First-principles data

ZrVW (Imma, #74), biaxially strained by -1.2% in the (010) plane by PBE -> density of electronic states g(E) within roughly 0.2 eV on either side of the Fermi level 1.152 states/eV per atom, total energy per atom referenced to zero strain 4.188 meV per atom, average in-plane stress (σ_xx + σ_yy)/2 (tensile > 0) -3.227 GPa
CsCl-type CaPd (Pm-3m) by r2SCAN (remark: doubtful) -> Fermi-surface average of v_F 7.207 10⁵ m/s
SnSi3O8 (Pmm2) by r2SCAN -> atomic volume 9 Å3/atom
CdNiGe₂O₄ (Cm, #8), in the CdSnGe₂O₄ lattice by rev-vdW-DF2 -> average nearest-neighbor distance 1.968 Å, ⟨d_NN⟩ (Ni site, 4-fold coordination) 2.193 Å
In₂GaAlO₆ (Cm, #8) by PBE0@PBE -> theoretical E_g (direct) 4.604 eV
Mo₅Ag (P2/m, #10), -1% uniaxial strain parallel to [001] by PBE -> atomic volume 16 Å3/atom
In₃Ga₅Se₆S₂ (P3m1, #156), (0001)-plane biaxial strain: +2%, cell clamped out of plane by r²SCAN+D3(BJ) -> theoretical E_g (direct) 0.883 eV
rock-salt barium monoselenide (Fm3̄m, #225) by r2SCAN -> atomic volume 37 Å3/atom; vs measured: volume = 35.94 Å³/atom (diffraction)
CaGa₂P₂ (R3̄m, #166) by PBE -> formation enthalpy -0.7 eV/atom
WZ indium monoarsenide by PBE -> bulk modulus K 48 GPa; vs measured: InAs (phase not stated): bulk modulus = 57.9 GPa (293 K, from single-crystal elastic constants)
CuIn₂ (P3̄m1, #164) by PBE+SOC -> theoretical energy band gap 0.0 eV
VSiC₂ (Pm, #6) by PBE -> net spin moment 0.1 μB/atom
V₅C₂N₃ (R3̄m, #166), at p = 8 GPa by r2SCAN -> theoretical energy band gap 0.0 eV
B2 YZn (Pm-3m) by LDA -> density of electronic states g(E) within roughly 0.2 eV on either side of the Fermi level 1.185 states/eV per atom, Fermi-surface average of v_F 2.729 10⁵ m/s
InAl₃As₄ (R3m, #160), biaxially strained by -1.6% in the (0001) plane by SevenNet-l3i5 (machine-learned potential) -> atomic volume 25 Å3/atom
Ti₂Sn (P6₃/mmc, #194), biaxially strained by +1% in the (0001) plane by PBEsol -> theoretical energy band gap 0.0 eV